First-principles data

Au1 Mn2 Zn1 (P4/mmm, no. 123), under uniaxial strain of +0.75% in the [110] direction
functional: DFT (PBE)
remark: not the ground state
lattice constant a: 3.187 angstrom
unit-cell edge length c: 6.074 angstrom
mass density: 10.02 g/cm3
mean nearest-neighbour (NN) spacing: 2.692 angstrom
shortest Au–neighbor distance in the first coordination shell: 2.757 angstrom
first-shell Au bond distance (max.): 3.187 angstrom

L10 NiFe (P4/mmm, no. 123)
functional: DFT (PBE)
lattice constant a: 2.516 angstrom
unit-cell edge length c: 3.573 angstrom
mass density: 8.410 g/cm3
mean nearest-neighbour (NN) spacing: 2.516 angstrom
measured: a = 2.533, c = 3.582 Å (diffraction); NiFe (tetrataenite, P4/mmm): density 8.275 g/cm³ (calculated from cell)

FeSi-type osmium monosilicide (P213, no. 198)
functional: DFT (PBEsol)
lattice constant a: 4.743 angstrom
mass density: 13.59 g/cm3
mean nearest-neighbour (NN) spacing: 2.381 angstrom
shortest Os–neighbor distance in the first coordination shell: 2.381 angstrom
first-shell Os bond distance (max.): 2.420 angstrom
measured: a = 4.731 Å (powder diffraction), density 13.71 g/cm³ (FeSi type)

Ag1 Nb1 (P4/mmm, no. 123), -1.5% (001) biaxial strain
functional: DFT (PBEsol)
lattice constant a: 2.701 angstrom
unit-cell edge length c: 4.543 angstrom
mass density: 10.06 g/cm3
mean nearest-neighbour (NN) spacing: 2.701 angstrom
shortest Ag–neighbor distance in the first coordination shell: 2.701 angstrom
first-shell Ag bond distance (max.): 2.968 angstrom

Al1 Ga1 O3 (R-3, no. 148)
functional: DFT (PBE)
lattice constant a: 4.924 angstrom
unit-cell edge length c: 13.39 angstrom
mass density: 5.130 g/cm3
mean nearest-neighbour (NN) spacing: 1.897 angstrom
shortest Al–neighbor distance in the first coordination shell: 1.888 angstrom
first-shell Al bond distance (max.): 1.972 angstrom

Cl8 Cs1 Rb1 (Pc, no. 7)
functional: DFT (PBE)
lattice constant a: 9.405 angstrom
unit-cell parameter b: 7.578 angstrom
mass density: 2.444 g/cm3
mean nearest-neighbour (NN) spacing: 2.487 angstrom
cell angle beta (conventional cell): 112.1 degrees
shortest Cs–neighbor distance in the first coordination shell: 3.497 angstrom

Ni1 Pt1 Zr2 (Amm2, no. 38)
functional: DFT (PBEsol)
lattice constant a: 4.136 angstrom
unit-cell parameter b: 3.370 angstrom
unit-cell edge length c: 10.08 angstrom
mass density: 10.31 g/cm3
mean nearest-neighbour (NN) spacing: 2.696 angstrom
shortest Ni–neighbor distance in the first coordination shell: 2.680 angstrom

Ge1 Mg1 O5 Ti1 (Amm2, no. 38), +1.5% (100) biaxial strain
functional: DFT (PBEsol)
lattice constant a: 9.779 angstrom
unit-cell parameter b: 3.733 angstrom
unit-cell edge length c: 9.877 angstrom
mass density: 4.141 g/cm3
mean nearest-neighbour (NN) spacing: 1.901 angstrom
shortest Mg–neighbor distance in the first coordination shell: 1.973 angstrom

Cd4SSe2Te (P3m1), +1.5% biaxial strain in the (0001) plane
functional: DFT (r2SCAN)
lattice constant a: 4.436 angstrom
unit-cell edge length c: 14.09 angstrom
mass density: 5.307 g/cm3
mean nearest-neighbour (NN) spacing: 2.653 angstrom
shortest Se–neighbor distance in the first coordination shell: 2.670 angstrom
first-shell Se bond distance (max.): 2.686 angstrom

Al4 In1 N6 Sc1 (Cm, no. 8)
functional: DFT (PBE)
lattice constant a: 5.661 angstrom
unit-cell parameter b: 9.847 angstrom
unit-cell edge length c: 5.153 angstrom
mass density: 4.067 g/cm3
mean nearest-neighbour (NN) spacing: 1.943 angstrom
cell angle beta (conventional cell): 90.12 degrees

Ir3 O8 (Cmmm, no. 65)
functional: DFT (PBE)
lattice constant a: 6.259 angstrom
unit-cell parameter b: 10.93 angstrom
unit-cell edge length c: 3.711 angstrom
mass density: 9.215 g/cm3
mean nearest-neighbour (NN) spacing: 1.909 angstrom

Au1 Cu1 Sn2 (P3m1, no. 156)
functional: DFT (PBEsol)
lattice constant a: 4.223 angstrom
unit-cell edge length c: 15.77 angstrom
mass density: 10.18 g/cm3
mean nearest-neighbour (NN) spacing: 2.645 angstrom

Bi1 Sb1 Se3 (R3m, no. 160), +0.5% (0001) biaxial strain
functional: PBE+D3(BJ)
lattice constant a: 4.106 angstrom
unit-cell edge length c: 28.09 angstrom
mass density: 6.896 g/cm3
mean nearest-neighbour (NN) spacing: 2.869 angstrom
shortest Bi–neighbor distance in the first coordination shell: 2.861 angstrom
first-shell Bi bond distance (max.): 3.060 angstrom

K3NaMnCl6 (R-3c), spins alternating (0001) planes
functional: DFT-LDA
lattice constant a: 11.55 angstrom
unit-cell edge length c: 13.44 angstrom
mass density: 2.616 g/cm3
mean nearest-neighbour (NN) spacing: 2.660 angstrom
measured: K3NaMnCl6 (R-3c): a = 12.097, c = 13.956 Å (diffraction)

Mo2 W1 (I4/mmm, no. 139)
functional: DFT (PBEsol)
lattice constant a: 3.138 angstrom
unit-cell edge length c: 9.423 angstrom
mass density: 13.45 g/cm3
mean nearest-neighbour (NN) spacing: 2.718 angstrom

K2 Mo1 O6 Zr1 (P4/mmm, no. 123)
functional: DFT (r2SCAN)
lattice constant a: 4.040 angstrom
unit-cell edge length c: 8.143 angstrom
mass density: 4.515 g/cm3
mean nearest-neighbour (NN) spacing: 2.136 angstrom
shortest O–neighbor distance in the first coordination shell: 1.851 angstrom
first-shell O bond distance (max.): 2.020 angstrom

HfTiN2 (P-6m2)
functional: DFT (PBEsol)
lattice constant a: 3.030 angstrom
unit-cell edge length c: 5.224 angstrom
mass density: 10.17 g/cm3
mean nearest-neighbour (NN) spacing: 2.168 angstrom
shortest Hf–neighbor distance in the first coordination shell: 2.214 angstrom
first-shell Hf bond distance (max.): 2.214 angstrom

Ga1 Ni2 Sb1 (Pmn21, no. 31), under uniaxial strain of +1.2% in the [001] direction
functional: DFT (PBEsol)
lattice constant a: 3.625 angstrom
unit-cell parameter b: 5.511 angstrom
unit-cell edge length c: 5.936 angstrom
mass density: 8.650 g/cm3
mean nearest-neighbour (NN) spacing: 2.419 angstrom
shortest Ni–neighbor distance in the first coordination shell: 2.383 angstrom

Ni2 Sn3 Tb1 (Pbcm, no. 57)
functional: DFT (PBE)
lattice constant a: 13.18 angstrom
unit-cell parameter b: 6.139 angstrom
unit-cell edge length c: 5.985 angstrom

Al1 Ga1 N2 (P3m1, no. 156), under uniaxial strain of -1% in the [1-100] direction
functional: DFT (PBE)
lattice constant a: 3.151 angstrom
unit-cell edge length c: 5.151 angstrom
mass density: 4.645 g/cm3
mean nearest-neighbour (NN) spacing: 1.918 angstrom
shortest N–neighbor distance in the first coordination shell: 1.908 angstrom
first-shell N bond distance (max.): 1.982 angstrom

antiperovskite lithium oxide chloride
functional: DFT (PBEsol)
lattice constant a: 3.841 angstrom
mass density: 2.117 g/cm3
mean nearest-neighbour (NN) spacing: 2.080 angstrom
shortest O–neighbor distance in the first coordination shell: 1.921 angstrom
first-shell O bond distance (max.): 1.921 angstrom
measured: a = 3.91 Å (antiperovskite)

PbTiCSn (P3m1)
functional: DFT (PBE)
lattice constant a: 3.503 angstrom
unit-cell edge length c: 8.084 angstrom
mass density: 7.459 g/cm3
mean nearest-neighbour (NN) spacing: 2.286 angstrom

Ag2 In1 Sn1 (P4/mmm, no. 123)
functional: DFT (PBEsol)
lattice constant a: 4.375 angstrom
unit-cell edge length c: 4.235 angstrom
mass density: 9.202 g/cm3
mean nearest-neighbour (NN) spacing: 3.045 angstrom

15R-zinc(II) sulfide (R3m, no. 160), under 6 GPa pressure
functional: DFT (PBEsol)
lattice constant a: 3.700 angstrom
unit-cell edge length c: 45.46 angstrom
mass density: 4.505 g/cm3
mean nearest-neighbour (NN) spacing: 2.267 angstrom
shortest Zn–neighbor distance in the first coordination shell: 2.266 angstrom
first-shell Zn bond distance (max.): 2.271 angstrom
measured: ZnS (SiC-type polytype, c = 46.79 A, R3m) at ambient pressure: a = 3.822, c = 46.79 Å; ZnS (phase not stated) at ambient pressure: density 4.09 g/cm³ (298 K, CVD)